r2SCAN meta-GGA gives tetragonal Rh₉W₂Zn (P4/mmm, no. 123) a Drude plasma frequency of 4.80 eV, a root mean square (RMS) electron velocity on the Fermi surface of 4.29 ×10⁵ m/s, a λ × ρ0 of 9.77 ×10⁻¹⁶ Ω m², a plasma frequency along the direction where it is lowest of 3.79 eV, an ωp,max of 5.23 eV and a ρλ along the most favorable axis of 8.19 ×10⁻¹⁶ Ω m².

r2SCAN meta-GGA predicts that rhombohedral CuO₆PtSr₂ (R3̄, no. 148) has a Cu atomic magnetic moment μ(Cu) of 0.84 Bohr magnetons, a Pt atomic magnetic moment μ(Pt) of 0.47 Bohr magnetons and an O atomic magnetic moment μ(O) of 0.24 Bohr magnetons.

r2SCAN+rVV10 gives monoclinic C₂₈H₃₂CdO₉ (C2, no. 5) a closest H–O contact distance of 0.98 Å, a closest H–C contact distance of 1.08 Å, a closest C–O contact distance of 1.26 Å, a first-neighbor distance r(C–C) of 1.37 Å and a closest Cd–O contact distance of 2.25 Å.

r2SCAN meta-GGA predicts that cubic Al₁₂Re (Im3̄, no. 204) has a reflectivity (450 nm) of 68 %, a reflectivity (550 nm) of 70 %, a reflectivity (633 nm) of 71 % and a reflectivity (650 nm) of 71 %.

r2SCAN meta-GGA predicts that tetragonal MoPd₂Zn (P4/mmm, no. 123) has a principal EFG component Vzz at the Mo site of -3.34 ×10²¹ V/m², an asymmetry parameter η of the Mo EFG tensor of 0.00, a magnitude of the Mo quadrupole coupling constant of 1.77 MHz, a frequency of the uppermost Mo NQR line of 0.532 MHz, a principal EFG component Vzz at the Pd site of 3.20 ×10²¹ V/m² and an asymmetry parameter η of the Pd EFG tensor of 0.00.

r2SCAN meta-GGA predicts that NbMnRuGe (F-43m) has a Drude plasma frequency of 1.01 eV, a root mean square (RMS) electron velocity on the Fermi surface of 3.22 ×10⁵ m/s and a λ × ρ0 of 161 ×10⁻¹⁶ Ω m².

r2SCAN meta-GGA gives monoclinic InMg₂Y₈ (C2/m, no. 12) a second-order elastic constant C44 of 27.8 GPa, a second-order elastic constant C55 of 21.6 GPa, a second-order elastic constant C66 of 32.0 GPa, a second-order elastic constant C15 of -6.7 GPa, a second-order elastic constant C25 of 13.9 GPa and a second-order elastic constant C35 of -8.2 GPa.

Experiment gives HgO (Pnma) a bulk modulus of 44 GPa (powder, high-pressure X-ray diffraction). r2SCAN+rVV10 gives orthorhombic mercuric oxide a ∂Eg/∂p of -46.8 meV/GPa, a theoretical dE_g/d ln V of 2.23 eV, a theoretical direct band gap deformation potential ∂Eg,dir/∂ln V of 1.46 eV and a bulk modulus B of 47.5 GPa.

r2SCAN meta-GGA gives La2Ni3Ga (P63/mmc) a magnitude of the Ga quadrupole coupling constant of 36.6 MHz and a frequency of the uppermost Ga NQR line of 18.3 MHz.

r2SCAN meta-GGA predicts that W3Mo (P2/m) has a formation energy from the elements of 0.00 eV per atom.

r2SCAN meta-GGA gives ScAlO3 (R-3) an electron effective mass m* of 3.20 m_0.

r2SCAN meta-GGA predicts that ScHf6N8 (Fm-3m) has a Sc 3d PDOS at EF (states/eV/Sc atom) of 0.041, a Hf 5d PDOS at EF (states/eV/Hf atom) of 0.20 and a N 2p PDOS at EF (states/eV/N atom) of 0.052.

r2SCAN+rVV10 shifted to the HSE06 gap predicts that Ba3NI3 (C2/m) has a direct-transition absorption onset at α = 1 × 10⁴ cm⁻¹ of 3.12 eV, a theoretical absorption onset relative to the band gap of 0.38 eV, a direct-transition absorption onset at α = 10 × 10⁴ cm⁻¹ of 3.60 eV, an absorption coefficient at 589 nm from direct transitions of 0.00 per μm and a photovoltaic efficiency limit of a 0.5 μm film from direct optical transitions of 3.5 %.

r2SCAN meta-GGA predicts that CeInOSe2 (P4/nmm) has a closest Ce–O contact distance of 2.35 Å and a closest In–Se contact distance of 2.62 Å.

r2SCAN meta-GGA predicts that orthorhombic Ni₆TaW (Pmm2, no. 25) has a ρλ along the worst axis of 25.9 ×10⁻¹⁶ Ω m².

HSE06 hybrid DFT predicts that orthorhombic BaPRhSr (Amm2, no. 38) has a theoretical band-gap energy of 0.15 eV.

r2SCAN+rVV10 gives tetragonal Br₂Cs₄O (I4/mmm, no. 139) a me* in the ab plane of 0.40 m_0 and an electron effective mass along the c axis of 0.49 m_0.

r2SCAN meta-GGA gives orthorhombic Al₃Cu₂Hf₂NiTi (Amm2, no. 38) a principal EFG component Vzz at the Hf site of -15.7 ×10²¹ V/m², an asymmetry parameter η of the Hf EFG tensor of 0.59, a magnitude of the Hf quadrupole coupling constant of 1281 MHz, a frequency of the uppermost Hf NQR line of 264 MHz, a principal EFG component Vzz at the Ti site of -3.60 ×10²¹ V/m² and an asymmetry parameter η of the Ti EFG tensor of 0.48.

r2SCAN+U predicts that monoclinic BaCoMnO₅Y (Cm, no. 8) has a net magnetization of 0.17 Bohr magnetons per atom.

r2SCAN meta-GGA predicts that orthorhombic BaSnSr (Pnma, no. 62) has a theoretical band-gap energy of 0.31 eV.

r2SCAN meta-GGA gives orthorhombic La₂PPt₇Rh (Amm2, no. 38) a σ_abs/V for a small spherical nanoparticle in water at λ = 400–700 nm of 15 μm²/μm³ and a σ_abs/V for a small spherical nanoparticle in water at λ = 700–1350 nm of 3.9 μm²/μm³.

r2SCAN+U predicts that Y2NiCoO6 (R-3) has a n(Y 4d) per atom summed over filled states of 1.2, a mean energy of the filled yttrium 4d states measured from the valence band edge of -3.49 eV, a n(Ni 3d) per atom summed over filled states of 8.1, a mean energy of the filled nickel 3d states measured from the valence band edge of -3.13 eV, a n(Co 3d) per atom summed over filled states of 6.9 and a mean energy of the filled cobalt 3d states measured from the valence band edge of -4.01 eV.

r2SCAN meta-GGA gives Ag6(PF6)F6 (R-3) a mean Bader basin volume V_Bader of Ag of 20.5 Å³, a mean Bader basin volume V_Bader of P of 2.2 Å³ and a mean Bader basin volume V_Bader of F of 13.8 Å³.

r2SCAN meta-GGA predicts that the 119Sn Mössbauer spectrum of Ta14NbSn (Cmmm) has a Sn isomer shift δ (vs. CaSnO₃ or SnO₂) of 1.32 mm/s, a Sn quadrupole splitting of 0.33 mm/s, a principal EFG component Vzz at the Sn site of -3.44 ×10²¹ V/m² and an asymmetry parameter η of the Sn EFG tensor of 0.97.